DFT results

C$_4$HN$_5$ (P2$_1$/c) by r²SCAN+D3(BJ) -> lattice parameter a 5.987 Å, length of lattice vector b 10.93 Å, unit-cell edge length c 7.513 Å, crystallographic density D$_x$ 1.613 g cm⁻³, ⟨d$_{NN}$⟩ 1.196 Å, lattice angle β of the conventional cell 94.08 deg; vs measured: a = 6.016, b = 11.217, c = 7.562 Å (single crystal, 200 K, single-crystal X-ray diffraction, on the paper's own axes)